ThSi2-type barium digermanide | r²SCAN | net magnetic moment 0.00 μB per atom
vanadium(III) oxide bromide [R-3m, no. 166] | r²SCAN+rVV10 | volume 15.9 Å³ per atom [observed: VOBr (Pmmn): volume 17.92 Å³/atom (diffraction)]
CsAgF5 [P4/nmm, no. 129] | r²SCAN | density 4.23 g/cm³ | energy above competing phases 31 meV/atom | cohesive energy 2.80 eV/atom
RbRuO3 [Fd-3m] | r²SCAN | net magnetic moment 0.00 μB per atom
AgCoF3 [Cmmm, no. 65] | r²SCAN+U | largest atomic moment 2.53 μB | magnetisation 0.00 T | lead of parallel spins over the best other order -31 meV per magnetic atom
SmNi3Zn2 [P6/mmm, no. 191] | PBE | formation energy -0.37 eV per atom
Ba2RhNbO6 [Fm-3m, no. 225] | HSE06 | net magnetic moment 0.00 μB per atom
NaCrTc2O6 [R3, no. 146] | r²SCAN+U | volume 10.9 Å³ per atom
Ba2InBS5 [Pmc21, no. 26] | r²SCAN | volume 26.3 Å³ per atom
RaZn2P2 [Pnma, no. 62] | r²SCAN | formation energy -0.77 eV per atom
BC8N [R3m, no. 160] | PBE | volume 5.8 Å³ per atom
TaNbB2 [Pmmn] | PBE | density 10.75 g/cm³ | energy above competing phases -2 meV/atom | cohesive energy 7.72 eV/atom | states at Fermi level 0.23 per eV per atom